With PET-OMat-S (machine-learned potential), we obtain for Cd3SSeTe (space group P3m1) (biaxial ε_∥ = +1.5%, (0001) plane) (remark: without LO-TO splitting) a highest Γ-point phonon frequency of 250 cm-1. Calculations on VPbO3 (space group P4mm) (AFM, alternating (001) planes) with r2SCAN yield a magnetic moment of 0.00 μB/atom. Calculations on ZrTiTe4 (space group P2/m) (uniaxial strain ∥ [010]: +1.2%) with rev-vdW-DF2 yield a maximum distance from Ti to its first-shell neighbors of 2.805 Å and an average transverse strain of -0.291 %. Calculations on TaSi4C5 (space group P3m1) with PBEsol yield a cell volume per atom of 11.1 Å³/atom. With SevenNet-l3i5 (machine-learned potential), we obtain for SnHfSr2O6 (space group I4/m) (remark: without LO-TO splitting) a highest Γ-point phonon frequency of 775 cm-1. With PBEsol, we obtain for NaAu2 (space group Fd-3m) (uniaxial strain ∥ [110]: -0.75%) a cell volume per atom of 20.1 Å³/atom. As measured, unstrained NaAu2 (Fd-3m) has a volume of 20.16 Å³/atom (diffraction). Calculations on WMo7 (space group P2/m) (+2.4% biaxial strain in the (100) plane) with PBE yield an electronic density of states near the Fermi level (within about 0.2 eV) of 0.626 states/eV per atom. With PBE, we obtain for ZrCu (space group Cm) (biaxial ε_∥ = -1.2%, (100) plane) an electronic density of states near the Fermi level (within about 0.2 eV) of 0.980 states/eV per atom. With PBEsol, we obtain for Al2MnVB2 (space group Amm2) (biaxial ε_∥ = -1%, (001) plane) a magnetic moment of 0.10 μB/atom. Calculations on diamond (carbon) with PET-OMAD-S (machine-learned potential) yield a cell volume per atom of 5.6 Å³/atom. When it is measured, the volume is 5.67 Å³/atom (313 K, diffraction). Calculations on Cu2NiPt (space group C2/m) (+3% biaxial strain parallel to (010), zero out-of-plane strain) with PBE (remark: doubtful) yield a strain energy of 27.17 meV/atom. Calculations on In2CdGeO6 (space group R3) with HSE06@PBE yield a theoretical band gap E_g of 2.58 eV. Calculations on silicon carbide (SiC) (space group Cm) with r2SCAN yield an electronic density of states near the Fermi level (within about 0.2 eV) of 0.207 states/eV per atom. Calculations on HfSeTe (space group P3m1) (uniaxial strain ∥ [1-100]: -3%) with PBE+D3(BJ) yield a unit-cell edge length a of 3.713 Å, a c lattice constant of 6.415 Å, a D_calc of 8.206 g cm⁻³, an avg. NN distance r_NN of 2.713 Å, a minimum first-shell distance around Te of 2.860 Å and a maximum distance from Te to its first-shell neighbors of 2.882 Å. Calculations on Cu9LaMg2 (space group P63/mmc) with MACE-MPA-0 (machine-learned potential) yield a formation enthalpy of -0.16 eV per atom. Calculations on Gd2SiWO8 (space group I-4) with PBEsol yield a cell volume per atom of 11.9 Å³/atom.